DFT results

We ran r2SCAN on Ge3C in P-4m2, No. 115 and found that its formation energy is 0.52 eV per atom.
We ran r2SCAN on cubic Laves phase Zn2Hf (+1.6% biaxial strain in the (001) plane) and found that its resistivity at 300 K is 59.7 μΩ cm.
When CdO in Fm-3m is calculated with r2SCAN, the volume is 13.0 Å³ per atom. Experiment gives it a volume of 12.95 Å³/atom (diffraction).
When Al4SbP3 in P-43m is calculated with PBE, the shear modulus (Hill average) is 40.99 GPa, the Young's modulus (Hill average) is 103.2 GPa, the highest zone-centre vibration of the computed cell is 398.0 cm⁻¹, the energy of mixing from AlSb and AlP in the F-43m structure is 64.00 meV/atom, the Poisson's ratio (Hill average) is 0.260 and the Vickers hardness (empirical estimate) is 6.189 GPa.
We ran PBEsol on AlB2N2P in I-4m2 (-2.4% biaxial strain in the (001) plane) and found that its calculated band gap is 0.76 eV.
When Sr4TeS3 in Pm-3m is calculated with PET-OMAD-S (machine-learned potential), the volume is 29.2 Å³ per atom.
We ran PBE+D3(BJ) on AlGaO3 in R3m, No. 160 and found that its mean electron effective mass is 0.31 electron masses.
We ran PET-OMAD-S (machine-learned potential) on AuIn2 in Fm-3m (at 4 GPa) (remark: without LO-TO splitting) and found that its highest zone-center phonon frequency is 135 cm⁻¹.
When NbMoSi in P3m1, No. 156 (on the lattice of TaNbSi) is calculated with PBEsol, the resistivity from phonons at 300 K (in the basal plane) is 38.80 μΩ cm, the resistivity from phonons at 300 K (along c) is 45.76 μΩ cm, the electron-phonon coupling constant λ is 1.277 and the electrons' mean free path at 300 K is 2.382 nm.
We ran r2SCAN on dipotassium telluride in Fm-3m, No. 225 and found that its volume is 45.7 Å³ per atom. In experiments on it, the volume is 45.15 Å³/atom (diffraction).
We ran PBEsol on TiCu2Al in P4mm and found that its volume is 13.4 Å³ per atom. Experiment gives TiCu2Al (Fm-3m) a volume of 13.66 Å³/atom (diffraction).
When ZnK4As2 in R-3m, No. 166 is calculated with PBEsol, the calculated band gap is 0.75 eV.